Simulation summary

With PET-OMat-S (machine-learned potential), we obtain for NbFeP [F-43m] a shear modulus (Hill average) of 100.7 GPa, a Young's modulus (Hill average) of 257.6 GPa, an elastic constant C11 of 337.4 GPa, an elastic constant C12 of 122.0 GPa, an elastic constant C44 of 96.33 GPa and a Poisson's ratio (Hill average) of 0.279.
Calculations on Pb9Si7 [Cm] with PET-MAD-S 1.6 (machine-learned potential) yield a shear modulus (Hill average) of 20.30 GPa, a Young's modulus (Hill average) of 53.09 GPa, a Poisson's ratio (Hill average) of 0.308, a longitudinal speed of sound in a polycrystal of 3.275 km/s, a transverse speed of sound in a polycrystal of 1.726 km/s and an elastic Debye temperature of 182.1 K.
Calculations on ordered GeS0.5Se0.5 [R-3m] with MACE-MPA-0 (machine-learned potential) yield a shear modulus (Hill average) of 32.61 GPa, a Young's modulus (Hill average) of 83.86 GPa, an elastic constant C11 of 106.3 GPa, an elastic constant C12 of 35.96 GPa, an elastic constant C13 of 53.01 GPa and an elastic constant C33 of 90.23 GPa.
With MACE-MPA-0 (machine-learned potential), we obtain for Cu2NiSn [Pm] a shear modulus (Hill average) of 43.82 GPa, a Young's modulus (Hill average) of 117.8 GPa, a Poisson's ratio (Hill average) of 0.344, a longitudinal speed of sound in a polycrystal of 4.489 km/s, a transverse speed of sound in a polycrystal of 2.190 km/s and an elastic Debye temperature of 305.1 K.
With MACE-MPA-0 (machine-learned potential), we obtain for ordered Ta0.25Nb0.75C [Imm2] a shear modulus (Hill average) of 83.94 GPa, a Young's modulus (Hill average) of 231.7 GPa, a Poisson's ratio (Hill average) of 0.380, a longitudinal speed of sound in a polycrystal of 6.956 km/s, a transverse speed of sound in a polycrystal of 3.060 km/s and an elastic Debye temperature of 452.3 K.
With PET-OMAD-S (machine-learned potential), we obtain for ordered Cd0.5Zn0.5Te [P3m1] a shear modulus (Hill average) of 16.92 GPa, a Young's modulus (Hill average) of 44.89 GPa, an elastic constant C11 of 64.42 GPa, an elastic constant C12 of 32.82 GPa, an elastic constant C13 of 28.03 GPa and an elastic constant C33 of 82.20 GPa.
Calculations on HfSi5N8 [I-4] with GFN1-xTB (tight binding) (remark: doubtful: the cell is unstable against strain in DFT) yield a shear modulus (Hill average) of 66.24 GPa, a Young's modulus (Hill average) of 177.9 GPa, an elastic constant C11 of 252.6 GPa, an elastic constant C12 of 170.4 GPa, an elastic constant C13 of 152.8 GPa and an elastic constant C33 of 246.6 GPa.
Calculations on ScIn4GaN6 [P3m1] with SevenNet-0 (machine-learned potential) yield a shear modulus (Hill average) of 48.41 GPa, a Young's modulus (Hill average) of 128.5 GPa, an elastic constant C11 of 191.2 GPa, an elastic constant C12 of 94.54 GPa, an elastic constant C13 of 86.89 GPa and an elastic constant C33 of 196.7 GPa.
With GFN1-xTB (tight binding), we obtain for In5ScN6 [Cm] a shear modulus (Hill average) of 30.41 GPa and a Young's modulus (Hill average) of 80.44 GPa.
With PET-OMAD-S (machine-learned potential), we obtain for Hg2Cd2SeSTe2 [Pmm2] a shear modulus (Hill average) of 12.49 GPa, a Young's modulus (Hill average) of 34.39 GPa, a Poisson's ratio (Hill average) of 0.376, a longitudinal speed of sound in a polycrystal of 3.052 km/s, a transverse speed of sound in a polycrystal of 1.359 km/s and an elastic Debye temperature of 146.2 K.
Calculations on cesium iodide (CsI) [Pm-3m] (on the lattice of TlI) with r²SCAN yield a shear modulus (Hill average) of 17.78 GPa, a Young's modulus (Hill average) of 46.11 GPa, an elastic constant C11 of 52.18 GPa, an elastic constant C12 of 30.63 GPa and an elastic constant C44 of 24.87 GPa. When unstrained CsI (CsCl type, Pm-3m) is measured, the shear modulus is 7.37 GPa (286 K, Hill average from single-crystal constants, ultrasonic pulse). When unstrained CsI (cubic, Pm-3m) is measured, the Young's modulus is 18 GPa (293 K, polycrystal average from single-crystal data).
Calculations on antifluorite rubidium sulphide with PET-OMat-S (machine-learned potential) yield a shear modulus (Hill average) of 7.11 GPa, a Young's modulus (Hill average) of 18.52 GPa, an elastic constant C11 of 29.11 GPa, an elastic constant C12 of 8.80 GPa and an elastic constant C44 of 5.59 GPa.
With PET-OMat-S (machine-learned potential), we obtain for trigonal Se [P3221] a shear modulus (Hill average) of 6.24 GPa, a Young's modulus (Hill average) of 14.90 GPa, an elastic constant C11 of 7.94 GPa, an elastic constant C12 of 1.90 GPa, an elastic constant C13 of 5.63 GPa and an elastic constant C33 of 59.65 GPa. When it is measured, the shear modulus is 6.6 GPa (trigonal gray, polycrystal), the Young's modulus is 24 GPa, the C11 is 18.7 GPa (hexagonal, single crystal, 300 K), the C12 is 7.3 GPa (trigonal, single crystal, 298 K), the C13 is 20.2 GPa (single crystal) and the C33 is 83.6 GPa (single crystal).
With GFN1-xTB (tight binding), we obtain for In2Ga3P5 [C2] a shear modulus (Hill average) of 35.04 GPa, a Young's modulus (Hill average) of 90.49 GPa, a Poisson's ratio (Hill average) of 0.291, a Vickers hardness (empirical estimate) of 5.292 GPa, a longitudinal speed of sound in a polycrystal of 5.339 km/s and a transverse speed of sound in a polycrystal of 2.898 km/s.
With PBEsol, we obtain for La2ScInO6 [P2_1/c] a shear modulus (Hill average) of 69.98 GPa and a Young's modulus (Hill average) of 183.4 GPa.
With rev-vdW-DF2, we obtain for diamond-cubic germanium a shear modulus (Hill average) of 44.70 GPa and a Young's modulus (Hill average) of 107.9 GPa. As measured, it has a shear modulus of 55.3 GPa and a Young's modulus of 130.3 GPa (cubic, 298 K).
With PBE, we obtain for cubic perovskite LAO a shear modulus (Hill average) of 128.5 GPa, a Young's modulus (Hill average) of 315.1 GPa, an elastic constant C11 of 326.8 GPa, an elastic constant C12 of 124.4 GPa and an elastic constant C44 of 150.8 GPa.
Calculations on Hg4SSeTe2 [P3m1] with PBE yield a shear modulus (Hill average) of 12.23 GPa, a Young's modulus (Hill average) of 33.15 GPa, an elastic constant C11 of 54.20 GPa, an elastic constant C12 of 32.78 GPa, an elastic constant C13 of 25.49 GPa and an elastic constant C33 of 67.20 GPa.
Calculations on ordered PbS0.2Te0.8 [I4/mmm] with GFN1-xTB (tight binding) yield a shear modulus (Hill average) of 43.01 GPa, a Young's modulus (Hill average) of 111.8 GPa, an elastic constant C11 of 139.3 GPa, an elastic constant C12 of 118.3 GPa, an elastic constant C13 of 4.40 GPa and an elastic constant C33 of 306.6 GPa.
With r²SCAN+SOC, we obtain for In4P2AsSb [R3m] a shear modulus (Hill average) of 28.00 GPa, a Young's modulus (Hill average) of 72.19 GPa, an elastic constant C11 of 99.23 GPa, an elastic constant C12 of 38.66 GPa, an elastic constant C13 of 32.11 GPa and an elastic constant C33 of 109.7 GPa.
With PET-OMat-S (machine-learned potential), we obtain for In3P2As [C222_1] a shear modulus (Hill average) of 29.26 GPa, a Young's modulus (Hill average) of 74.34 GPa, a highest zone-centre vibration of the computed cell of 305.1 cm⁻¹ and an energy relative to the I-4m2 order of -1.208 meV/atom.
Calculations on rock-salt indium(III) nitride [Fm-3m] (on the lattice of HfN) with PET-OMat-S (machine-learned potential) yield a shear modulus (Hill average) of 117.4 GPa, a Young's modulus (Hill average) of 305.1 GPa, an elastic constant C11 of 417.0 GPa, an elastic constant C12 of 171.5 GPa, an elastic constant C44 of 114.0 GPa and a Poisson's ratio (Hill average) of 0.299.
Calculations on KTiPBr2 [P-6m2] (on the lattice of KHfPBr2) with PET-MAD-S 1.6 (machine-learned potential) yield a shear modulus (Hill average) of 10.17 GPa, a Young's modulus (Hill average) of 27.25 GPa, an elastic constant C11 of 40.81 GPa, an elastic constant C12 of 34.54 GPa, an elastic constant C13 of 11.53 GPa and an elastic constant C33 of 58.00 GPa.
With SevenNet-0 (machine-learned potential), we obtain for W3VGeSi7 [Imm2] a shear modulus (Hill average) of 62.20 GPa and a Young's modulus (Hill average) of 169.1 GPa.
Calculations on CdO [Fm-3m] with PBE yield a shear modulus (Hill average) of 45.00 GPa, a Young's modulus (Hill average) of 120.7 GPa, an elastic constant C11 of 183.9 GPa, an elastic constant C12 of 98.18 GPa, an elastic constant C44 of 46.50 GPa and a Poisson's ratio (Hill average) of 0.341.
With PET-OMAD-S (machine-learned potential), we obtain for Zn5S3SeTe [C222] a shear modulus (Hill average) of 29.80 GPa, a Young's modulus (Hill average) of 77.80 GPa, a highest zone-centre vibration of the computed cell of 312.4 cm⁻¹ and an energy relative to the Imm2 order of -1.254 meV/atom.
With PET-OMAD-S (machine-learned potential), we obtain for Sc4AlGaN6 [C2] a shear modulus (Hill average) of 133.3 GPa and a Young's modulus (Hill average) of 330.9 GPa.
With LDA, we obtain for Y2ScAlN4 [R-3m] a shear modulus (Hill average) of 122.0 GPa, a Young's modulus (Hill average) of 305.2 GPa, an elastic constant C11 of 365.2 GPa, an elastic constant C12 of 135.9 GPa, an elastic constant C13 of 106.1 GPa and an elastic constant C33 of 416.3 GPa.
Calculations on BVO (BiVO4) [Cmmm] with MACE-MPA-0 (machine-learned potential) (remark: doubtful: it relaxed to a cell whose proportions differ from the given one's by over 8%) yield a shear modulus (Hill average) of 69.72 GPa, a Young's modulus (Hill average) of 183.2 GPa, a Poisson's ratio (Hill average) of 0.314, a longitudinal speed of sound in a polycrystal of 6.080 km/s, a transverse speed of sound in a polycrystal of 3.169 km/s and an elastic Debye temperature of 450.0 K.
With PET-OMat-S (machine-learned potential), we obtain for Mo2ZrCN2 [I4/mmm] a shear modulus (Hill average) of 102.0 GPa, a Young's modulus (Hill average) of 270.7 GPa, an elastic constant C11 of 368.2 GPa, an elastic constant C12 of 273.5 GPa, an elastic constant C13 of 123.5 GPa and an elastic constant C33 of 580.1 GPa.
With SevenNet-0 (machine-learned potential), we obtain for Ti3Co3GeSi2 [P-6] a shear modulus (Hill average) of 51.25 GPa, a Young's modulus (Hill average) of 139.5 GPa, an elastic constant C11 of 219.8 GPa, an elastic constant C12 of 127.8 GPa, an elastic constant C13 of 145.3 GPa and an elastic constant C33 of 229.5 GPa.
With PET-OMat-S+D3(BJ) (machine-learned potential), we obtain for cubic stannic oxide [Pa-3] a shear modulus (Hill average) of 102.4 GPa, a Young's modulus (Hill average) of 262.3 GPa, an energy relative to the rutile structure of 75.45 meV/atom, a Poisson's ratio (Hill average) of 0.281, a longitudinal speed of sound in a polycrystal of 6.766 km/s and a transverse speed of sound in a polycrystal of 3.733 km/s. In the lab, SnO2 (P42/mnm) shows a shear modulus of 98 GPa (polycrystal, 293 K), a Young's modulus of 263 GPa (298 K) and a Poisson's ratio of 0.29 (298 K). In the lab, SnO2 (cassiterite, P42/mnm) shows a transverse speed of sound of 3.4 km/s. In the lab, SnO2 (rutile, P42/mnm) shows a longitudinal speed of sound of 7.062 km/s (298 K, Hill average from single-crystal constants, ultrasonic pulse).